## SnTl$_2$S$_3$ (space group Cmcm, #63)
GGA-PBE results
V/N: 30 Å3/atom
experiment: SnTl2S3 (C2/m): volume 27.15 Å³/atom (diffraction)

## BeSrNBr (space group Cmce, #64)
HSE06 hybrid DFT results
calculated direct band gap: 3.17 eV

## NbRhO$_4$ (space group Cmmm, #65)
r2SCAN meta-GGA results
mass per unit volume: 6.45 g/cc
cohesive energy per atom: 5.90 eV per atom

## V$_2$Ga$_{12}$Cd$_3$O$_{24}$ (space group P1, #1)
r2SCAN+U results
E$_{form}$: -2.0 eV per atom

## Mo$_2$WO$_6$ (space group P-31m, #162)
r2SCAN meta-GGA results
E$_{form}$: -2.1 eV per atom

## Fe$_3$Br$_2$Cl$_4$ (space group P31m, #157)
r2SCAN+rVV10 results
site magnetic moment (max.): 3.50 μB
magnetisation μ$_{0M}$: 0.00 T
energy advantage of parallel spin alignment over the best alternative arrangement: -8 meV per magnetic atom

## HgTl$_2$Te$_4$ (space group I-4, #82)
HSE06 hybrid DFT results
calculated E$_{gap}$: 0.4 eV

## WLi$_4$O$_5$ (space group I4/m, #87)
r2SCAN meta-GGA results
shear modulus of elasticity: 76 GPa
elastic modulus (E): 179 GPa